Calculated properties

With PET-OMAD-S (machine-learned potential), we obtain for TiSiC2 [R3m] a C44 of 35.55 GPa, a ν<sub>VRH</sub> of 0.329, an isotropic aggregate V<sub>P</sub> of 8.739 km s⁻¹, a transverse acoustic velocity v<sub>T</sub> in polycrystalline form of 4.417 km s⁻¹ and a θ<sub>D</sub> from the mean sound velocity of 650.5 K.

With SevenNet-0 (machine-learned potential), we obtain for TiZrC2 [P4/mmm] a C44 of 123.4 GPa, a ν<sub>VRH</sub> of 0.239, an isotropic aggregate V<sub>P</sub> of 8.986 km s⁻¹, a transverse acoustic velocity v<sub>T</sub> in polycrystalline form of 5.260 km s⁻¹ and a θ<sub>D</sub> from the mean sound velocity of 762.5 K.

With DFT (PBEsol), we obtain for Y2TiAlO6 [P4/mmm] a formation energy of -3.19 eV atom⁻¹.

Calculations on PdFePtNi [Pmmm] with DFT (PBE) yield a volumetric mass density of 12.65 g/cm^3, an average nearest-neighbor distance of 2.659 Å, an a-axis length of 3.663 Å, a b of 3.855 Å, a c-axis lattice parameter of 3.868 Å and a mean Pd-site bond distance (CN = 12) of 2.684 Å.

Calculations on LaLuO<sub>3</sub> [P3m1] (uniaxially strained by -0.8% along [0001]) with PBE+D3(BJ) yield a volume of 14.6 A^3/atom.

With DFT-LDA, we obtain for Se [Pm-3m] (relaxed from R-3m) a computed band gap of 0.00 eV. In the lab, Se (hexagonal, P3121) shows a band gap of 1.74 eV (300 K, direct).

Calculations on HfSiC<sub>2</sub> [Cm] with DFT-LDA yield a volume of 11.7 A^3/atom.

With DFT (PBEsol), we obtain for GaAl<sub>3</sub>N<sub>4</sub> [Cm] ((001) biaxial strain, ε = +2.4%) a ΔE vs. the undeformed cell of 13.84 meV per atom and a ⟨σ<sub>∥</sub>⟩ (tension positive) of 8.506 GPa.

Calculations on Al<sub>2</sub>SbAs [F-43m] with DFT-LDA yield a computed band gap of 0.47 eV.

With DFT (PBE), we obtain for a sheet of GaGe2SbS5 (remark: doubtful) an E<sub>vac</sub> − E<sub>CBM</sub> of 5.00 eV.

Calculations on Ti<sub>2</sub>Ru<sub>2</sub>AsP [P-6] (fixed Hf<sub>2</sub>Ru<sub>2</sub>AsP cell) with DFT-LDA yield a near-Fermi-level density of states (DOS, window half-width ≈ 0.4 eV) of 0.734 states/eV per atom.

With SevenNet-l3i5 (machine-learned potential), we obtain for HfNbN2 [P-6m2] a lowest zone-center optical phonon frequency (negative if imaginary) of 117.4 1/cm.

With DFT (PBE), we obtain for BiNbTe4 [P-6m2] a near-Fermi-level density of states (DOS, window half-width ≈ 0.2 eV) of 0.863 states/eV per atom.

Calculations on SrHF [F-43m] ((001) plane strained biaxially by +1.5%, remaining dimensions unchanged) with HSE06@PBE yield a computed E<sub>g</sub> (direct) of 5.921 eV.

Calculations on In<sub>8</sub>P<sub>3</sub>As<sub>2</sub>Sb<sub>3</sub> [Pm] ((100) biaxial strain, ε = +1.5%) with DFT (PBEsol) yield a ΔE vs. the undeformed cell of 3.866 meV per atom and a ⟨σ<sub>∥</sub>⟩ (tension positive) of 1.438 GPa.

Calculations on orthorhombic GeS [Pnma] with MACE-MPA-0 (machine-learned potential) (remark: doubtful: it includes the strain energy of another functional's geometry) yield an energy relative to the rock-salt phase of -63.50 meV per atom.

With DFT (PBEsol), we obtain for TiCoNi<sub>2</sub>Al<sub>2</sub> [P3m1] ((0001) biaxial strain, ε = +1%) a near-Fermi-level density of states (DOS, window half-width ≈ 0.2 eV) of 0.797 states/eV per atom, a ΔE vs. the undeformed cell of 2.981 meV per atom and a ⟨σ<sub>∥</sub>⟩ (tension positive) of 3.826 GPa.

Calculations on GaAlN<sub>2</sub> [P3m1] ((0001) biaxial strain, ε = +0.5%) with DFT (PBE) yield a volume of 11.3 A^3/atom.

Calculations on InGaScAlO<sub>6</sub> [Cm] (pressure: 2.5 GPa) with DFT (PBE) yield a volume of 12.0 A^3/atom.

With AM05, we obtain for PbCdSeTe [R3m] a volume of 27.9 A^3/atom.

With DFT (PBEsol), we obtain for NiPdGe<sub>2</sub> [Pmn2<sub>1</sub>] ((001) biaxial strain, ε = -3%) a volume of 14.2 A^3/atom.

Calculations on HfTi<sub>3</sub>Ge<sub>2</sub>Si<sub>6</sub> [P2] ((001) plane strained biaxially by +1.5%, remaining dimensions unchanged) with MACE-MPA-0 (machine-learned potential) yield a ΔE vs. the undeformed cell of 6.895 meV per atom and a ⟨σ<sub>∥</sub>⟩ (tension positive) of 4.655 GPa.

Calculations on Fe<sub>2</sub>RhCo [Cmmm] ((100) plane strained biaxially by +1.5%, remaining dimensions unchanged) with MACE-MPA-0 (machine-learned potential) yield a ΔE vs. the undeformed cell of 7.661 meV per atom and a ⟨σ<sub>∥</sub>⟩ (tension positive) of 6.265 GPa.

With r²SCAN+D3(BJ), we obtain for CuSe [Cmcm] a near-Fermi-level density of states (DOS, window half-width ≈ 0.4 eV) of 0.341 states/eV per atom and a relative energy vs. the P63/mmc polymorph of -6.79 meV per atom.

With DFT (PBEsol), we obtain for CsTlClF2 [Imm2] a volume of 24.8 A^3/atom.

Calculations on Hg<sub>2</sub>STe [R3m] (fixed Cd<sub>2</sub>STe cell) with DFT (PBEsol) yield a C33 of 84.83 GPa, a C44 of 9.78 GPa, a ν<sub>VRH</sub> of 0.395, an isotropic aggregate V<sub>P</sub> of 2.960 km s⁻¹, a transverse acoustic velocity v<sub>T</sub> in polycrystalline form of 1.235 km s⁻¹ and a θ<sub>D</sub> from the mean sound velocity of 135.0 K.

Calculations on CsCl-type CuPd with EAM (force field) yield a volume of 13.7 A^3/atom. In experiments on it, the volume is 13.34 Å³/atom (diffraction).

With DFT (PBE), we obtain for Ag2TaNbO6 [C2] a harmonic average of the effective mass of holes over crystal directions of 1.340 m_e.

With DFT (PBE), we obtain for ZrNbN2 [P-6m2] (-1.5% biaxial strain in the (0001) plane) an out-of-plane strain normal to (0001) of 0.759 %.

Calculations on G-phase Zr<sub>6</sub>Co<sub>7</sub>Al<sub>16</sub> (uniaxially strained by +1% along [001]) with PET-MAD-S 1.6 (machine-learned potential) yield a ΔE vs. the undeformed cell of 0.680 meV per atom and an applied uniaxial stress (σ > 0 for tension) of 0.941 GPa.

With PET-MAD-S 1.6 (machine-learned potential), we obtain for Ga<sub>3</sub>As<sub>2</sub>Sb [P3m1] ((0001) biaxial strain, ε = +2%) a ΔE vs. the undeformed cell of 7.939 meV per atom and a ⟨σ<sub>∥</sub>⟩ (tension positive) of 2.476 GPa.

With rev-vdW-DF2, we obtain for SnGe<sub>3</sub>S<sub>4</sub> [Pm] a volume of 21.9 A^3/atom.